Calculated properties

Crystal & Space group & System & Functional & Remark & Result & experimental value \\
\hline
Sr3CaS4 & #65 & arsenic replacing sulfur (next to 1 Ca and 5 Sr), 1 out of 16 & vdW-DF-C09 & - & total magnetization of the cell 1 Bohr magnetons; largest on-site spin moment 0.660 Bohr magnetons & - \\
AlB2P2As(100) & #5 & film thickness 5.1 Å & DFT-r2SCAN & - & EA 4.91 eV & - \\
Hg2Zn3Te5 & #8 & - & DFT-r2SCAN & - & m_h* (harmonic average over directions) 0.149 m0 & - \\
Ba2Sc2O5 & #46 & neutral missing oxygen atom (6-fold site), 36-atom host supercell, chemical potentials taken from the elemental phases & r2SCAN+D3(BJ) & - & formation enthalpy 6.73 eV & - \\
InAl3As4 & #24 & neutral missing aluminum atom (site 1 of 3), 32-atom host supercell, chemical potentials taken from the elemental phases & MACE-MPA-0 (machine-learned potential) & - & formation enthalpy 2.92 eV & - \\
NiS2 & P21/c & sheet, 2 layers & DFT-HSE06 & - & ionization potential 5.94 eV & - \\
TaVMoC2(11-20) & #160 & film thickness 4.5 Å & DFT-HSE06 & - & electronic DOS in a window of about ±0.2 eV centered on the Fermi energy 0.292 states/eV per atom & - \\
gallium monosulfide & #166 & silicon replacing sulfur, 1 out of 14 & DD-r2SCANH & doubtful & theoretical largest eigenvalue gap in the neighborhood of the Fermi level 1.327 eV & GaS (3-layer polytype, R-3m): band gap 2.55 eV (film, room-temperature photoluminescence) \\
TaNbFe2Co2Ga2 & #115 & - & WC & - & net spin moment 0.25 μB per atom & - \\
LiNbO3-type MgTiO3 & R3c & As substituting for Ti, 1 in 8 & DFT-PBEsol & doubtful: two programs disagree under PBEsol & energy of substitution 6.74 eV & - \\
La4CuZn(110) & #123 & film thickness 5.2 Å & WC & - & WF 2.14 eV & - \\
MoZn3(111) & #221 & film thickness 11.0 Å & vdW-DF-cx & - & electronic DOS in a window of about ±0.2 eV centered on the Fermi energy 0.563 states/eV per atom & - \\
Ca2ZnN2(100) & #139 & film thickness 7.1 Å & DFT-r2SCAN & - & WF 2.54 eV & - \\
RuNi4Si10 & #166 & germanium replacing silicon (site 4 of 5), 3.33% Ge doping & DFT-PBEsol & - & a-axis lattice constant 3.829 Å; unit-cell parameter c 47.53 Å; average distance from the dopant site to its 10 nearest neighbors 2.606 Å; relative change in mean atomic volume 0.516 % & - \\
In2Ga4As3Sb3 & #157 & - & DFT-HSE06 & - & theoretical VBM–CBM gap 0.31 eV & - \\
Zr2AuAg(110) & #99 & film thickness 4.9 Å & DFT-HSE06 & doubtful: it includes the strain energy of another functional's geometry & specific surface energy 1.56 J/m2 & - \\
Sr3AuIn3Ge2 & P-62m & (10-10) surface, 19.6 Å film & DFT-r2SCAN & - & WF 2.79 eV & - \\
Pd5CuAs & #123 & silicon replacing arsenic, 1 out of 4 & DFT-HSE06 & - & energy of substitution -0.65 eV & - \\
stannite-type copper zinc tin sulphide & - & - & vdW-DF-cx & - & elastic stiffness constant C44 39.77 GPa; Voigt-Reuss-Hill Poisson ratio ν_VRH 0.335; polycrystalline P-wave velocity 5.024 km s⁻¹; aggregate shear-wave velocity V_S 2.504 km s⁻¹; elastic Debye temperature θ_D 307.6 K & Cu2ZnSnS4 (I-4): Debye temperature 302 K (single crystal, calorimetric, heat capacity below 7 K) \\
YCu4Zn2 & #139 & neutral missing copper atom, 28-atom host supercell, chemical potentials taken from the elemental phases & PET-OMAD-S (machine-learned potential) & - & formation enthalpy 0.82 eV & - \\
silver zinc phosphate(100) & #82 & film thickness 5.1 Å & HSEsol & - & theoretical VBM–CBM gap 3.91 eV & - \\
CuC2NH2Br & #2 & 2D slab, 2L & rVV10 & - & ionization potential 4.71 eV & - \\
Sr4Cu4SbAs3 & #107 & - & DFT-r2SCAN & - & V/N 22.9 A^3/atom & - \\
Bi2Sb2S3Te3 & P2/m & sheet, 1 layer & HSE06+D3 & - & theoretical VBM–CBM gap 0.52 eV & - \\